Simulation summary

Task: estimate the PBEsol result for Rh₂Cu (I4/mmm, no. 139).
Answer: phonon-limited basal-plane resistivity at 300 K 12.80 μΩ-cm, phonon-limited resistivity along the c axis at 300 K 12.61 μΩ-cm, λep 0.430 and electronic mean free path at T = 300 K 4.830 nm

Task: estimate the PBEsol result for In2GaTe3 (P-3m1) (+2% biaxial strain in the (0001) plane).
Answer: phonon-limited basal-plane resistivity at 300 K 25.58 μΩ-cm, phonon-limited resistivity along the c axis at 300 K 27.38 μΩ-cm, λep 0.659 and electronic mean free path at T = 300 K 5.715 nm

Q: What does PBEsol give for copper gallium telluride (CuGaTe₂) (R3̄m, no. 166)?
A: The phonon-limited basal-plane resistivity at 300 K is 27.55 μΩ-cm, the phonon-limited resistivity along the c axis at 300 K is 23.91 μΩ-cm, the λep is 0.930 and the electronic mean free path at T = 300 K is 3.805 nm.

Q: What does PBEsol give for HfZr₂ (I4/mmm, no. 139)?
A: The phonon-limited basal-plane resistivity at 300 K is 32.72 μΩ-cm, the phonon-limited resistivity along the c axis at 300 K is 41.21 μΩ-cm, the λep is 1.178 and the electronic mean free path at T = 300 K is 1.997 nm.

Task: estimate the PBEsol result for zirconium disilicide (ZrSi₂) (P6₄22, no. 181).
Answer: phonon-limited basal-plane resistivity at 300 K 23.65 μΩ-cm, phonon-limited resistivity along the c axis at 300 K 33.45 μΩ-cm, λep 0.535 and electronic mean free path at T = 300 K 5.503 nm
As measured, ZrSi2 (Cmcm) has a resistivity of 35 μΩ cm. As measured, ZrSi2 (phase not stated) has a resistivity of 35 μΩ cm (single crystal, high-purity bulk).

Task: estimate the r²SCAN result for AuPd2In (I4/mmm).
Answer: phonon-limited basal-plane resistivity at 300 K 5.600 μΩ-cm, phonon-limited resistivity along the c axis at 300 K 2.832 μΩ-cm, λep 0.160 and electronic mean free path at T = 300 K 29.23 nm

Q: What does PBEsol give for MoPt₂Ag (P4/mmm, no. 123) (remark: doubtful)?
A: The phonon-limited basal-plane resistivity at 300 K is 12.03 μΩ-cm, the phonon-limited resistivity along the c axis at 300 K is 12.57 μΩ-cm, the λep is 0.349 and the electronic mean free path at T = 300 K is 9.780 nm.

Q: What does PBEsol give for LaRu₂SiP (I4mm, no. 107)?
A: The phonon-limited basal-plane resistivity at 300 K is 36.17 μΩ-cm, the phonon-limited resistivity along the c axis at 300 K is 12.27 μΩ-cm, the λep is 0.336 and the electronic mean free path at T = 300 K is 7.520 nm.

Q: What does r²SCAN give for β-strontium disilicide?
A: The phonon-limited basal-plane resistivity at 300 K is 26.62 μΩ-cm, the phonon-limited resistivity along the c axis at 300 K is 52.44 μΩ-cm, the λep is 0.387 and the electronic mean free path at T = 300 K is 8.080 nm.

Q: What does PBEsol give for RuCo₂NiSi₈ (P4/mmm, no. 123) (+3% biaxial strain in the (001) plane)?
A: The phonon-limited basal-plane resistivity at 300 K is 36.95 μΩ-cm, the phonon-limited resistivity along the c axis at 300 K is 44.37 μΩ-cm, the λep is 0.950 and the electronic mean free path at T = 300 K is 3.632 nm.

Task: estimate the PBEsol result for SrScIn (P4/nmm, no. 129) (remark: doubtful).
Answer: phonon-limited basal-plane resistivity at 300 K 90.00 μΩ-cm, phonon-limited resistivity along the c axis at 300 K 84.64 μΩ-cm, λep 0.220 and electronic mean free path at T = 300 K 8.379 nm

Task: estimate the r²SCAN result for NbPt₂Zn₃ (P4/mmm, no. 123).
Answer: phonon-limited basal-plane resistivity at 300 K 9.930 μΩ-cm, phonon-limited resistivity along the c axis at 300 K 12.78 μΩ-cm, λep 0.222 and electronic mean free path at T = 300 K 18.24 nm

Q: What does r²SCAN give for Hf₄C₂AsSe (P6̄m2, no. 187)?
A: The phonon-limited basal-plane resistivity at 300 K is 21.26 μΩ-cm, the phonon-limited resistivity along the c axis at 300 K is 55.86 μΩ-cm, the λep is 0.362 and the electronic mean free path at T = 300 K is 7.327 nm.

Task: estimate the PBEsol result for Ti₆CSb (R3̄, no. 148) (remark: doubtful).
Answer: phonon-limited basal-plane resistivity at 300 K 74.02 μΩ-cm, phonon-limited resistivity along the c axis at 300 K 70.03 μΩ-cm, λep 0.285 and electronic mean free path at T = 300 K 3.450 nm

Q: What does PBEsol give for WIr₂Ga (P4/mmm, no. 123) (on the lattice of TaIr2Ga)?
A: The phonon-limited basal-plane resistivity at 300 K is 11.08 μΩ-cm, the phonon-limited resistivity along the c axis at 300 K is 7.579 μΩ-cm, the λep is 0.293 and the electronic mean free path at T = 300 K is 18.35 nm.

Q: What does r²SCAN give for Nb₄CN (P3̄m1, no. 164)?
A: The phonon-limited basal-plane resistivity at 300 K is 25.06 μΩ-cm, the phonon-limited resistivity along the c axis at 300 K is 19.50 μΩ-cm, the λep is 0.522 and the electronic mean free path at T = 300 K is 5.705 nm.

Q: What does r²SCAN give for rock-salt HfN (Fm-3m) (+1% biaxial strain in the (111) plane)?
A: The phonon-limited basal-plane resistivity at 300 K is 16.52 μΩ-cm, the phonon-limited resistivity along the c axis at 300 K is 16.86 μΩ-cm, the λep is 0.987 and the electronic mean free path at T = 300 K is 4.137 nm.
In the lab, unstrained HfN (Fm-3m) shows a resistivity of 33 μΩ cm (295 K, handbook value). In the lab, unstrained HfN (rock-salt, Fm-3m) shows a resistivity of 33 μΩ cm (bulk, approximate).

Task: estimate the r²SCAN result for Ta₂W₄Nb (R3̄m, no. 166).
Answer: phonon-limited basal-plane resistivity at 300 K 6.964 μΩ-cm, phonon-limited resistivity along the c axis at 300 K 7.491 μΩ-cm, λep 0.269 and electronic mean free path at T = 300 K 13.82 nm

Q: What does PBEsol give for TaMoC₂ (P6̄, no. 174) (on the lattice of TaNbC2)?
A: The phonon-limited basal-plane resistivity at 300 K is 89.20 μΩ-cm, the phonon-limited resistivity along the c axis at 300 K is 84.63 μΩ-cm, the λep is 0.849 and the electronic mean free path at T = 300 K is 2.424 nm.

Q: What does PBEsol give for NbIrP (P6̄2m, no. 189) (remark: doubtful)?
A: The phonon-limited basal-plane resistivity at 300 K is 190.1 μΩ-cm, the phonon-limited resistivity along the c axis at 300 K is 204.7 μΩ-cm, the λep is 0.826 and the electronic mean free path at T = 300 K is 1.811 nm.

Q: What does r²SCAN give for CaHfSb (P4/nmm, no. 129)?
A: The phonon-limited basal-plane resistivity at 300 K is 17.73 μΩ-cm, the phonon-limited resistivity along the c axis at 300 K is 232.6 μΩ-cm, the λep is 0.176 and the electronic mean free path at T = 300 K is 17.61 nm.

Task: estimate the r²SCAN result for Li₆InSn (P6̄m2, no. 187).
Answer: phonon-limited basal-plane resistivity at 300 K 41.12 μΩ-cm, phonon-limited resistivity along the c axis at 300 K 29.81 μΩ-cm, λep 0.834 and electronic mean free path at T = 300 K 4.589 nm

Task: estimate the r²SCAN result for SrLaRu₂Ge₂ (P4mm, no. 99).
Answer: phonon-limited basal-plane resistivity at 300 K 89.08 μΩ-cm, phonon-limited resistivity along the c axis at 300 K 66.31 μΩ-cm, λep 0.411 and electronic mean free path at T = 300 K 3.193 nm

Task: estimate the r²SCAN result for LaNi2Mg (R-3m) (on the lattice of LaNi2In).
Answer: phonon-limited basal-plane resistivity at 300 K 25.59 μΩ-cm, phonon-limited resistivity along the c axis at 300 K 71.16 μΩ-cm, λep 0.388 and electronic mean free path at T = 300 K 4.954 nm